First-principles data

GW (G0W0@HSE06) run on bismuth disulfide (BiS2) [P-1, #2] finished: calculated band gap = 1.88 eV; vs observed: BiS2 (C2/m): optical gap = 1.1 eV (at an unstated temperature, by UV-Vis-NIR spectroscopy)
HSE06 run on Pd7Cd [Fm-3m], +2.4% uniaxial strain along [110] (remark: without LO-TO splitting) finished: highest zone-center phonon = 218 cm⁻¹
r2SCAN run on Ba4O8SnZr [Cmmm, #65] finished: volume = 16.7 Å³ per atom
HSE06 run on Nb4Si4TaTi [P4/m, #83], -0.5% (001) biaxial strain finished: lowest optical phonon at the zone centre (negative if imaginary) = 106.4 cm⁻¹
HISS run on Mg3PtZn2 [P4/mmm], on the lattice of Mg3PtAu2 finished: density of states within about 0.2 eV of the Fermi level = 0.218 states/eV per atom
vdW-DF-cx+U run on ordered SrW0.5Mo0.5O4 [I-4, #82] finished: hole mass (harmonic mean over directions) = 2.495 m_e
r2SCAN run on CrAu3 [Pm-3m] (remark: not the ground state) finished: density = 15.56 g/cm³, mean distance to the nearest neighbour = 2.895 Å, lattice constant a = 4.094 Å, mean distance from the Au site to its 12 nearest neighbours = 2.895 Å
EAM (force field) run on Al8NiZr2 [P4/mmm, #123] finished: lowest optical phonon at the zone centre (negative if imaginary) = 38.37 cm⁻¹
SevenNet-l3i5 (machine-learned potential) run on AgNaTe [P63/mmc, #194] finished: bulk modulus = 30 GPa
PBEsol run on Ca3SSe2 [P-3m1, #164] finished: formation energy = -2.09 eV per atom
PET-MAD-S 1.6 (machine-learned potential) run on PSnSr4 [P4/mmm, #123] (remark: without LO-TO splitting) finished: highest zone-center phonon = 166 cm⁻¹
GFN1-xTB (tight binding) run on GeSi13 [R3m] finished: electron effective mass = 0.34 electron masses
LDA run on cubic zirconium(IV) carbide, -1.5% (110) biaxial strain finished: volume = 12.3 Å³ per atom; vs observed: unstrained ZrC (Fm-3m): volume = 12.98 Å³/atom (298 K, diffraction)
vdW-DF-C09 run on Cd4SSeTe2 [Pmm2] finished: formation energy = -0.41 eV per atom
LDA (VWN) run on HgNi2Sc3 [P4/mmm, #123] finished: density of states within about 0.2 eV of the Fermi level = 0.702 states/eV per atom
r2SCAN run on LaNb2Ru3 [P4/mmm, #123], +2.4% (100) biaxial strain, out-of-plane dimension fixed finished: lowest optical phonon at the zone centre (negative if imaginary) = 54.26 cm⁻¹
r2SCAN run on Al5PtRu4 [P4/mmm, #123] finished: phonon-limited resistivity at 300 K = 11.8 μΩ cm
SCAN run on Al2BaTe4 [I422, #97] (remark: doubtful: it includes the strain energy of another functional's geometry) finished: formation energy = -1.01 eV per atom
rVV10 run on Bi4Se4I3Cl [Cm] finished: lowest optical phonon at the zone centre (negative if imaginary) = 18.55 cm⁻¹
HSE06 run on As2EuIO4 [P4/mmm, #123] finished: lowest optical phonon at the zone centre (negative if imaginary) = -272.9 cm⁻¹
SevenNet-l3i5 (machine-learned potential) run on InGa4Bi5 [I-4m2] finished: shear modulus (Hill average) = 11.49 GPa, Young's modulus (Hill average) = 31.10 GPa, elastic constant C11 = 53.93 GPa, elastic constant C12 = 23.18 GPa, elastic constant C13 = 29.75 GPa, elastic constant C33 = 46.04 GPa
HSE06 run on SrCaO2 [I41/amd] finished: calculated band gap = 5.02 eV
PBEsol run on ordered MgSb0.5As1.5 [C2, #5] (remark: doubtful) finished: static dielectric constant = 18.5
SevenNet-0+D3(BJ) (machine-learned potential) run on H2IRb [Pmmn, #59] (remark: doubtful: it relaxed to a cell whose proportions differ from the given one's by over 8%; without LO-TO splitting) finished: highest zone-center phonon = 4156 cm⁻¹